{"formula": "ordered Bi2Se1.5Te1.5", "sg": "R3m", "xc": "rev-vdW-DF2", "volume [Å³ per atom]": 31.8}
{"formula": "Ta6Al7", "sg": "R-3m", "xc": "EAM (force field)", "volume [Å³ per atom]": 17.5}
{"formula": "Cu2Ge", "sg": "Pnma", "xc": "DFT-PBEsol", "volume [Å³ per atom]": 12.8}
{"formula": "V4TiC5", "sg": "R-3m", "case": "-1% biaxial strain in the (0001) plane", "xc": "PET-OMAD-S (machine-learned potential)", "volume [Å³ per atom]": 8.8}
{"formula": "ordered Cd0.2Hg0.6Zn0.2Te", "sg": "R3m", "xc": "DFT (LDA)", "volume [Å³ per atom]": 32.4}
{"formula": "Al5PtCo2", "sg": "I4/mmm", "xc": "EAM (force field)", "remark": "doubtful: it relaxed to a cell whose proportions differ from the given one's by over 8%", "volume [Å³ per atom]": 14.6}
{"formula": "Cu2FeSnS4", "sg": "Fmm2", "xc": "DFT-PBEsol", "volume [Å³ per atom]": 19.0, "lab value": "Cu2FeSnS4 (P-42m): volume = 19.84 Å³/atom (diffraction)"}
{"formula": "hexagonal ZrO", "case": "at 5 GPa", "xc": "CHGNet 0.3.0 (machine-learned potential)", "volume [Å³ per atom]": 12.8, "lab value": "ZrO (Fm-3m) at ambient pressure: volume = 12.33 Å³/atom (diffraction)"}
{"formula": "CoCuAl", "sg": "I4mm", "case": "-1.5% uniaxial strain along [100]", "xc": "DFT-r2SCAN", "volume [Å³ per atom]": 11.5}
{"formula": "Ba2ZrSnO6", "sg": "P4/mmm", "xc": "WC", "volume [Å³ per atom]": 14.5}
{"formula": "TiNbRu3Al3", "sg": "Pmm2", "xc": "PET-MAD-S 1.6 (machine-learned potential)", "volume [Å³ per atom]": 14.7}
{"formula": "ZnAu2Ga", "sg": "P63/mmc", "case": "at 10 GPa", "xc": "DFT-r2SCAN", "volume [Å³ per atom]": 16.2}
{"formula": "C5H5BrClN", "sg": "Pca21", "case": "at 1 GPa", "xc": "HSE06+D3(BJ)", "volume [Å³ per atom]": 11.6, "lab value": "C5H5BrClN (Pca21) at ambient pressure: volume = 12.89 Å³/atom (297 K, diffraction)"}
{"formula": "β-TeO2", "sg": "Pbca", "case": "-0.8% uniaxial strain along [001]", "xc": "rev-vdW-DF2", "volume [Å³ per atom]": 15.1, "lab value": "unstrained TeO2 (Pbca): volume = 15.36 Å³/atom (diffraction)"}
{"formula": "ZrRhAl5", "sg": "P4/mmm", "case": "-2.4% biaxial strain in the (100) plane", "xc": "vdW-DF3-opt2", "volume [Å³ per atom]": 16.4}
{"formula": "Mn2CoMg", "sg": "F-43m", "xc": "DFT-r2SCAN", "remark": "not the ground state", "volume [Å³ per atom]": 14.3}
{"formula": "SrYMg4Pt2", "sg": "Amm2", "case": "+2% uniaxial strain along [100]", "xc": "HSE03", "volume [Å³ per atom]": 23.4}
{"formula": "ordered Cd0.25Mg0.75S0.75Se0.25", "sg": "Amm2", "xc": "DFT-r2SCAN", "volume [Å³ per atom]": 24.1}
{"formula": "Ga4GeSb2Te", "sg": "Cm", "xc": "SevenNet-0+D3(BJ) (machine-learned potential)", "volume [Å³ per atom]": 27.8}
{"formula": "NaSbTe2", "sg": "Amm2", "case": "P1 order with 50% unlike pairs", "xc": "DFT-PBEsol", "volume [Å³ per atom]": 30.7}
{"formula": "Y3Sc2SiTe5", "sg": "C2/m", "case": "-0.8% biaxial strain in the (010) plane", "xc": "DFT-r2SCAN", "volume [Å³ per atom]": 29.3}
{"formula": "SrTaO3", "sg": "I4/mcm", "case": "+1.5% uniaxial strain along [110]", "xc": "DFT-PBEsol", "volume [Å³ per atom]": 13.1}
{"formula": "ordered Ba0.5Sr0.5HfO3", "sg": "P4/mmm", "xc": "SevenNet-l3i5 (machine-learned potential)", "volume [Å³ per atom]": 14.5}
{"formula": "ordered NaCd0.5Zn0.5F3", "sg": "Fm-3m", "xc": "DFT-r2SCAN", "volume [Å³ per atom]": 14.5}